[HSE06@PBE] PbCd2SeTe2 (space group Imm2): theoretical minimum direct band gap = 1.613 eV
[PW91] ordered Ga0.5Al0.5As0.5Sb0.5 (space group Pmm2) (remark: doubtful: the gap is so narrow that the bands may be crossed or inverted): theoretical minimum direct band gap = 0.238 eV
[HSE06@PBE] wurtzite GaP, +1.5% biaxial strain parallel to (0001): theoretical minimum direct band gap = 1.755 eV [expt.: GaP (wurtzite, P63mc): band gap 2.13 eV (nanostructure, 4 K)]
[HSEsol] ordered Sc0.75In0.25N (space group C2/m), +2.25% biaxial strain parallel to (001): theoretical minimum direct band gap = 2.316 eV
[GW (G0W0 from PBE)] layered hexagonal AlN (space group P63/mmc), started as P63/mmc: theoretical minimum direct band gap = 4.747 eV [expt.: AlN (F-43m): smallest direct gap 5.93 eV (film, spectroscopic ellipsometry)]
[PBEsol+D3(BJ)] ordered InSe0.5S0.5 (space group P3m1), under 3 GPa pressure: theoretical minimum direct band gap = 0.507 eV
[hybrid DFT (HSE06)] ordered Mg0.5Zn0.5GeO3 (space group R3), lattice fixed to that of MgZnSn2O6: theoretical minimum direct band gap = 3.462 eV
[HSE06@PBE] LiBiCl4, sheet: theoretical minimum direct band gap = 4.134 eV